DFT results

compound & symmetry & case & functional & remark & result & experiment \\
\hline
W5Mo7 & P2/m & -1% biaxial strain in the (001) plane & LDA & doubtful & density of states within about 0.4 eV of the Fermi level 0.577 states/eV per atom & - \\
Na$_3$AuS$_2$ & No. 155 & - & HSE12s & - & mean electron mass 0.53 electron masses & - \\
Ti$_4$NiAg & No. 123 & +2% biaxial strain in (110), no Poisson relaxation & r2SCAN & - & mean distance to the nearest neighbour 2.732 Å; shortest distance from Ti to its first shell of neighbours 2.613 Å; longest distance from Ti to its first shell of neighbours 3.106 Å & - \\
C$_5$H$_4$N$_2$O$_2$ & No. 11 & at 4 GPa & r2SCAN+D3(BJ) & without LO-TO splitting & top optical phonon 3336 cm⁻¹ & - \\
ordered Mg$_{0.25}$Cd$_{0.75}$Te & No. 121 & ε$_{biax}$ = +1.5% in the (110) plane & r2SCANh & - & calculated smallest direct gap 1.924 eV & - \\
MgZnSe2 & R3m & +2.4% biaxial strain in the (10-10) plane, other dimensions held & HSE06 & - & calculated smallest direct gap 2.420 eV; hole mass (harmonic mean over directions) 0.425 m_e; energy relative to the unstrained cell 10.84 meV/atom; mean in-plane stress, positive in tension 2.782 GPa & - \\
L12 Pt$_3$Al & - & ε$_{biax}$ = +2% in the (111) plane & PET-MAD-S 1.6 (machine-learned potential) & - & energy relative to the unstrained cell 12.97 meV/atom; mean in-plane stress, positive in tension 6.408 GPa & - \\
C14H12O8S4 & P-1 & +3.6% uniaxial strain along [100] & GW (G0W0 from r2SCAN) & - & calculated band gap 3.03 eV & - \\
W$_3$Co$_2$Al$_3$ & No. 189 & +2.4% biaxial strain in (11$\bar{2}$0), no Poisson relaxation & HISS & - & density of states within about 0.2 eV of the Fermi level 0.339 states/eV per atom; energy relative to the unstrained cell 26.02 meV/atom; mean in-plane stress, positive in tension 11.82 GPa & - \\
silicon diselenide & No. 164 & - & PBEsol+D3(BJ) & - & volume 19.7 Å³ per atom & SiSe2 (Ibam): volume 28.25 Å³/atom (diffraction) \\
RuNi2Pt2Pd & P4/mmm & -2% biaxial strain in the (001) plane & PET-OMat-S (machine-learned potential) & - & volume 13.5 Å³ per atom & - \\
InAlBP$_3$ & No. 44 & - & BLYP & - & calculated smallest direct gap 0.726 eV & - \\
Ba$_3$Tl$_2$O$_6$ & No. 139 & - & LDA & - & density of states within about 0.4 eV of the Fermi level 0.089 states/eV per atom & - \\
CoCuAuNi$_2$ & No. 99 & ε$_{biax}$ = -0.8% in the (001) plane & PBEsol & - & net moment 0.50 μB per atom & - \\
ordered Mg$_{0.5}$Zn$_{0.5}$SnAs$_2$ & No. 39 & - & PBEsol & - & volume 26.4 Å³ per atom & - \\
TaV$_3$Ir$_2$Co$_4$ & No. 38 & - & PBEsol & - & density of states within about 0.4 eV of the Fermi level 0.955 states/eV per atom & - \\